Simulation summary

According to r²SCAN, Zr4Pt4SnGeSi2 (space group Pm) has a bulk modulus of 158 GPa.
At the Stillinger-Weber (force field) level, Cd5ZnS5Se (space group P2, #3) shows a bulk modulus of 62 GPa.
At the PET-MAD-S 1.6 (machine-learned potential) level, Al4GaAs3Sb2 (space group I-4m2, #119) shows a bulk modulus of 60 GPa.
At the HSE level, K4RbCsO2Cl2 (space group P4/m, #83) shows a bulk modulus of 36 GPa.
According to PET-MAD-S 1.6 (machine-learned potential), SrCaNF (space group R3m) has a bulk modulus of 63 GPa.
According to GGA-PBEsol, NiRu2Y3 (space group P4/mmm, #123) has a bulk modulus of 113 GPa.
At the PET-MAD-S 1.6 (machine-learned potential) level, AuPtLa2Ge4 (space group P-1, #2) shows a bulk modulus of 80 GPa.
At the MACE-MPA-0 (machine-learned potential) level, Sn4AuAg3Sb4 (space group P-43m, #215) shows a bulk modulus of 54 GPa.
According to GGA-PBEsol, Al3GaSbPAs2 (space group Amm2, #38) has a bulk modulus of 69 GPa.
At the GGA-PBEsol level, Mn2SrGe2 (space group Fmmm, #69) (remark: doubtful: it relaxed to a cell whose proportions differ from the given one's by over 8%) shows a bulk modulus of 75 GPa.
At the MACE-MPA-0 (machine-learned potential) level, ZnAgZr4 (space group P4/mmm, #123) shows a bulk modulus of 101 GPa.
At the GGA-PBEsol level, Ir3Y2LaMg3 (space group Amm2, #38) shows a bulk modulus of 96 GPa.
According to PET-MAD-S 1.6 (machine-learned potential), RbK2P (space group Fm-3m) has a bulk modulus of 18 GPa.
According to GGA-PBEsol, Ti2TaCo3 (space group P4/mmm) has a bulk modulus of 216 GPa.
At the PET-OMat-S (machine-learned potential) level, Ni6PdPt2 (space group P42/mnm, #136) shows a bulk modulus of 204 GPa.
At the GGA-PBEsol level, ZrInSb2 (space group Amm2) shows a bulk modulus of 81 GPa.
According to MACE-MPA-0+D3(BJ) (machine-learned potential), Sb2SeTe2 (space group P-1) has a bulk modulus of 34 GPa. Experimentally, Sb2SeTe2 (R-3m) has a bulk modulus of 44 GPa (powder, high-pressure X-ray diffraction).
At the PET-OMat-S (machine-learned potential) level, PbK2SSe (space group P21/m, #11) shows a bulk modulus of 12 GPa.
According to vdW-DF-C09, WS3 (space group Pm-3m, #221) has a bulk modulus of 105 GPa.
At the GGA-PBEsol level, Cu2SiSe3 (space group Imm2, #44) shows a bulk modulus of 76 GPa.
According to PET-OMat-S+D3(BJ) (machine-learned potential), AuAgCs2Cl2Br4 (space group I4/mmm, #139) has a bulk modulus of 16 GPa.
At the r²SCAN level, Bi2GaZr6 (space group P-62m, #189) shows a bulk modulus of 108 GPa.
According to GGA-PBEsol, CdInGaGeN4 (space group I-4) has a bulk modulus of 160 GPa.
At the MACE-MPA-0 (machine-learned potential) level, TaNbN2 (space group P-6m2) shows a bulk modulus of 404 GPa.
According to GGA-PBEsol, Al8Ga2V (space group P-1, #2) has a bulk modulus of 90 GPa.
At the PET-OMAD-S (machine-learned potential) level, AuPt (space group Pmmn, #59) shows a bulk modulus of 210 GPa.
At the SevenNet-l3i5 (machine-learned potential) level, MgCa4 (space group P-421c, #114) shows a bulk modulus of 16 GPa.
At the EAM (force field) level, MgPt4Ni3Pd (space group Fmm2) shows a bulk modulus of 191 GPa.
At the r²SCAN level, TiGeO4 (space group I41/a, #88) shows a bulk modulus of 211 GPa.
At the r²SCAN level, Ca4MgTe4S (space group Immm) shows a bulk modulus of 44 GPa.
According to GGA-PBEsol, K2TeBr4 (space group I4/mmm, #139) has a bulk modulus of 11 GPa.
According to GGA-PBEsol, AgSc6Te2 (space group P-62m, #189) has a bulk modulus of 78 GPa.